Computed values

crystal	space group	theory	result	measured
BaCoRhO6	P1	r²SCAN+U	electrons per atom (filled shells, O 2p) 4.8; band centre from the valence band top (filled shells, O 2p) -2.81 eV	-
BaLaMg2	Pmm2	r²SCAN	mean Bader basin volume (Ba) 33.4 Å³; mean Bader basin volume (La) 35.8 Å³; mean Bader basin volume (Mg) 35.8 Å³	-
Cu2K2SSe	Amm2	r²SCAN+rVV10	field gradient Vzz (Cu) -8.77 ×10²¹ V/m²; field gradient's asymmetry (Cu) 0.07; quadrupole coupling size (Cu) 46.6 MHz; highest NQR line (Cu) 23.3 MHz; field gradient Vzz (Se) -12.5 ×10²¹ V/m²; field gradient's asymmetry (Se) 0.90	-
Ba2Fe6O11	Pnnm	r²SCAN+U	volume 14.1 Å³/atom	volume 13.97 Å³/atom (diffraction)